formula & symmetry & system & observed & functional & remark & result \\
\hline
MgZn3S4 & P3m1 & neutral S vacancy (site 8 of 8), 48-atom cell & Zn0.75Mg0.25S (alloy, P63mc): band gap 3.95 eV (film, 300 K, optical transmission) & DD-r²SCANH & - & calculated largest energy gap near the Fermi level 3.401 eV; calculated energy gap between occupied and unoccupied states 3.401 eV \\
Cs2MoCl4Br2 & I4/mmm & - & - & PBEsol+DMFT & - & maximum dynamically screened moment of a d shell in the paramagnetic state 1.874 μB; max. instantaneous d moment 2.278 μB \\
hcp Ag & P63/mmc & Zr substituting for Ag, 1 in 36 & - & MS0 & - & average DOS within approximately ±0.4 eV of the Fermi level 0.338 states/eV per atom \\
Y₂Pd₅Ag & I4/mmm & substitutional magnesium impurity at the silver site (Mg_Ag), 1 in 4 & - & DFT (r2SCAN) & doubtful & average DOS within approximately ±0.4 eV of the Fermi level 0.154 states/eV per atom \\